Calculated properties

marcasite-type ruthenium ditelluride [Pnnm, No. 58], (100) surface plane, film 8.0 angstroms in thickness by DFT (PBE) -> work function 4.6 eV
Ti5Te4 [I4/m, No. 87], (001) surface plane, film 7.4 angstroms in thickness by optB88-vdW -> work function 4.2 eV
fluorite-type Al2Cu, (110) surface plane, film 8.2 angstroms in thickness by DFT (PBE) -> work function 4.6 eV
C (carbon) [R-3m, No. 166], two-dimensional structure, number of layers: 3 by HSE06 hybrid DFT (remark: doubtful) -> work function 4.3 eV [experiment: C (P63/mmc): work function 4.8 eV (film, 7 layers, Kelvin probe force microscopy in ultra-high vacuum)]
RuCoGeSi, (100) film, about 14 Å thick (on the ordered crystal's own axes), with Pd for the outermost Ge by DFT (PBE) -> work function 4.4 eV
MnS (manganese sulfide) [Fm-3m, No. 225], (110) surface plane, film 6.8 angstroms in thickness by DFT (PBEsol) -> work function 4.0 eV
2H-niobium disulfide, two-dimensional structure, number of layers: 3 by DFT-LDA -> work function 6.3 eV
RuNiGeSi [P2_1, No. 4], (001) surface plane, film 14.1 angstroms in thickness by DFT (PBEsol) -> work function 4.8 eV
NbMo2 [Fmmm, No. 69], (100) surface plane, film 7.9 angstroms in thickness by RPBE -> work function 3.2 eV
beta-LiAl [Fd-3m], (110) surface, 4.5 Å film by DFT-LDA -> work function 3.8 eV
Ta2TiC3 [P-3m1, No. 164], (10-10) surface plane, film 10.8 angstroms in thickness by WC -> work function 4.1 eV
AuPt [P4/mmm], (110) surface, 7.9 Å film by DFT (PBE) -> work function 5.6 eV
hcp copper, (0001) surface plane, film 4.1 angstroms in thickness by DFT (PBEsol) -> work function 4.9 eV [experiment: Cu (phase not stated): work function 4.65 eV (polycrystal or average over low-index faces)]
NiSi2 [Fm-3m], (111) surface, 15.6 Å film by DFT (PBEsol) -> work function 4.6 eV [experiment: NiSi2 (Fm-3m): work function 5.03 eV]
hexagonal GST124, (10-11) surface plane, film 11.2 angstroms in thickness by DFT (PBE) -> work function 4.8 eV
GdRuPdSi2 [I-4m2, No. 119], (100) surface plane, film 4.1 angstroms in thickness by r2SCAN meta-GGA -> work function 4.2 eV
MgZr3 [Pm-3m, No. 221], (111) surface plane, film 7.7 angstroms in thickness by DFT (PBEsol) -> work function 4.1 eV
B20 manganese monosilicide, (001) surface plane, film 6.7 angstroms in thickness by DFT (PBEsol) -> work function 4.4 eV
WMo2 [Fmmm], (100) surface, 6.3 Å film by DFT (PBEsol) -> work function 4.1 eV
TaS2 (tantalum disulfide) [R-3m, No. 166], two-dimensional structure, number of layers: 2 by DFT (PBE) -> work function 5.2 eV [experiment: TaS2 (P63/mmc): work function 5.6 eV]
WO2 (tungsten dioxide), P_O in a sheet, 12.5% P substitution by MS2 (remark: doubtful) -> work function 6.7 eV
LaI2 (lanthanum diiodide) [I4/mmm, No. 139], two-dimensional structure, number of layers: 3 by r2SCAN+rVV10 -> work function 3.9 eV
Heusler LiPd2Ga, (110) surface plane, film 10.5 angstroms in thickness by r2SCAN meta-GGA -> work function 4.2 eV
InTe (indium monotelluride) [Fm-3m, No. 225], (110) surface plane, film 4.4 angstroms in thickness by DFT-LDA -> work function 4.6 eV